Calculated properties

Compound & Symmetry & Case & Method & Remark & Result & measured \\
\hline
AlGaSb$_{2}$ & #160 & uniaxial ε_[11$\bar{2}$0] = -4.5%, ε$_{⊥}$ = 0 & PBE & doubtful & CBM effective mass 0.16 m_0 & - \\
CaGa2As2 & P21/c & - & PBE0@PBE & - & theoretical smallest direct gap 2.402 eV & - \\
Hf$_{2}$ScNaO$_{6}$ & #25 & at p = 3 GPa & PBEsol & doubtful & shortest Hf nearest-neighbour distance 1.963 Å & - \\
SnCs$_{4}$PI$_{3}$ & #187 & +1.5% [0001] uniaxial strain & PBE & - & a 10.98 Å; unit cell dimension c 5.073 Å; density ρ 3.327 g/cm³; mean distance to the closest neighbouring atom 3.508 Å; shortest Cs nearest-neighbour distance 3.544 Å; first-shell Cs bond distance (max.) 4.359 Å & - \\
Mg$_{14}$SiBi & #38 & (001) plane strained biaxially by -1.5% & PET-OMAD-S (machine-learned potential) & - & mean atomic volume 21.9 Å3/atom & - \\
MoSnSe$_{4}$ & #187 & - & r²SCAN+rVV10 & - & DOS within ~0.2 eV of E$_{F}$ 0.170 states/eV per atom & - \\
chromium(II,III) fluoride (Cr$_{2}$F$_{5}$) & #15 & -2.25% [010] uniaxial strain & LDA+U & - & largest single-site spin moment (m$_{max}$) 2.981 μB & Cr2F5 (C2/c): ordered moment = 3.59 μB (for Cr, the larger of two sites', assigned to Cr²⁺, at 2 K, by neutron diffraction, on a powder) \\
AlW$_{4}$Nb$_{2}$Ta & #123 & - & PBE & - & DOS within ~0.2 eV of E$_{F}$ 0.867 states/eV per atom; G$_{VRH}$ 72.87 GPa; Young's modulus (Voigt–Reuss–Hill average) 196.9 GPa; C$_{11}$ 328.6 GPa; C$_{12}$ 149.0 GPa; C$_{13}$ 182.9 GPa & - \\
RbKMg2F6 & P4/mmm & -2.4% biaxial strain in the (001) plane & PBEsol & - & a 3.924 Å; unit cell dimension c 8.173 Å; density ρ 3.790 g/cm³; mean distance to the closest neighbouring atom 2.141 Å; shortest K nearest-neighbour distance 2.774 Å; first-shell K bond distance (max.) 2.801 Å & - \\
zirconium titanate (ZrTiO$_{4}$) & #11 & - & PBEsol & - & formation energy per atom -3.28 eV per atom & ZrTiO4 (Pbcn): formation enthalpy = -2024.1 kJ/mol, or -3.4964 eV/atom (298 K) \\
Al$_{4}$AsSb$_{3}$ & #121 & (001) plane strained biaxially by +2.4% & PBEsol & - & CBM effective mass 0.16 m_0 & - \\
ReMoW$_{2}$Se$_{8}$ & #156 & +2% [1$\bar{1}$00] uniaxial strain & PBE+D3(BJ) & - & total magnetic moment per atom 0.04 μ_B/atom & - \\
Fe2PI & P-6m2 & - & SCAN & - & total magnetic moment per atom 1.33 μ_B/atom & - \\
Cu2AlGaO4 & P-3m1 & - & PBE & doubtful & hole conductivity effective mass (directional harmonic mean) 1.608 m_0 & - \\
SnZrS$_{4}$ & - & sheet & PBEsol & - & IP 6.60 eV & - \\
CoRu & #221 & - & vdW-DF-cx & without LO-TO splitting & highest Γ-point phonon frequency 211 cm^-1 & - \\
ZnSn$_{5}$O$_{6}$ & #99 & - & r²SCAN+D3(BJ) & - & mean atomic volume 17.1 Å3/atom & - \\
delta-titanium nitride & - & - & PET-OMAD-S (machine-learned potential) & - & B$_{0}$ 283 GPa & bulk modulus = 292 GPa \\
NbTiGe$_{2}$ & #38 & - & PBE & - & formation energy per atom -0.32 eV per atom & - \\
scandium oxide (Sc$_{2}$O$_{3}$) & #148 & at p = 4 GPa & PBE & - & theoretical smallest direct gap 4.202 eV & Sc2O3 (cubic, Ia-3) at ambient pressure: band gap = 6.0 eV \\
rutile germanium dioxide & - & +1.12% shear, axes [110] and [001] & PET-OMat-S (machine-learned potential) & without LO-TO splitting & highest Γ-point phonon frequency 781 cm^-1 & unstrained GeO2 (rutile-type, P42/mnm): highest zone-centre phonon = 873 cm⁻¹ (300 K, micro-Raman spectroscopy) \\
AgBiI4 & Imma & +3% shear strain between [100] and [001] & r²SCAN & - & mean distance to the closest neighbouring atom 3.057 Å; shortest I nearest-neighbour distance 3.006 Å; first-shell I bond distance (max.) 3.295 Å & - \\
Mo$_{3}$WN$_{4}$ & #187 & - & MACE-MPA-0 (machine-learned potential) & without LO-TO splitting & highest Γ-point phonon frequency 621 cm^-1 & - \\
GeSi$_{2}$ & #156 & +1% [0001] uniaxial strain & PBEsol & - & hole conductivity effective mass (directional harmonic mean) 0.167 m_0; E(ε) − E(0) 1.055 meV atom⁻¹; uniaxial stress (tension positive) 1.665 GPa & - \\